First-principles data

compound  symmetry  system  method  result  expt.
α-ZrCr2  -  -  DFT-r2SCAN  volumetric mass density 7.268 g cm⁻³; ⟨d_NN⟩ 2.652 angstrom; length of lattice vector a 7.093 angstrom; average nearest-neighbor distance at the 6-coordinate Cr site 2.508 angstrom  a = 7.204 Å (C15); ZrCr2 (phase not stated): density 6.8 g/cm³
rock-salt CdO  -  -  r²SCAN+rVV10  cell volume per atom 13 A^3/atom  volume 12.94 Å³/atom (diffraction)
ScInS2  P63/mmc, #194  under biaxial strain of +1% in the (10-10) plane, other dimensions fixed  MGGAC  calculated bandgap 0.8 eV  -
MgPb3Se2Te2  R3m  -3% biaxial strain in the (10-10) plane  DFT-r2SCAN  calculated lowest direct bandgap 1.003 eV  -
BaLa5Se8  I-4  -  DFT-PBEsol  cell volume per atom 26 A^3/atom  -
Ag2AlGaO4  R-3m  -  DFT-HSE06  calculated bandgap 2.4 eV  -
CO  Pnma, #62  at p = 1 GPa  BEEF-vdW  cell volume per atom 20 A^3/atom  -
LiAgAlGaS4  I-4, #82  -  DFT-r2SCAN  cell volume per atom 21 A^3/atom  -